Computed values

[GGA-PBEsol] Se₅Te (C2), P(Te), biaxially strained by +1.5% in the ordered crystal's own (010) plane, 1 out of 6: lattice constant a = 12.83 Å, lattice constant b = 3.964 Å, lattice constant c = 7.218 Å, mean distance from the doped site to its 2 nearest neighbours = 2.387 Å, change in volume per atom = -0.778 %
[BLYP] B3 OZn: volume = 12.8 Å³/atom; vs measured: OZn (P63mc): volume 11.80 Å³/atom (diffraction)
[GGA-PBE] Mo3B (Cmcm), C substituting for B, 1 in 6: substitution energy = 1.03 eV
[LDA] NiAs-type CrSb (10-10) (P6₃/mmc), 13.5 Å thick: spin polarisation near the Fermi level = 27.14 %, largest spin moment on one atom = 2.621 μB
[GGA-PBEsol] CHfNZr (11-20) (P3m1), 8.0 Å thick: work function = 3.56 eV
[PW91] NaCl-type SrTe (110), 11.9 Å thick: theoretical band gap = 1.46 eV; vs measured: bulk SrTe (Fm-3m): smallest direct gap 3.6 eV (optical spectroscopy)
[r2SCAN+rVV10] antiperovskite Ca3SnO (Pm-3m), neutral Ca vacancy, 35-atom cell, from the pure elements: defect formation energy = 2.59 eV
[PBE+D3(BJ)] In₄S₂SeTe (Cm), ultrathin sheet, 1L: mean distance to the nearest neighbour = 2.597 Å, height between the outermost atoms = 5.660 Å, lattice constant a = 4.028 Å, lattice constant b = 6.930 Å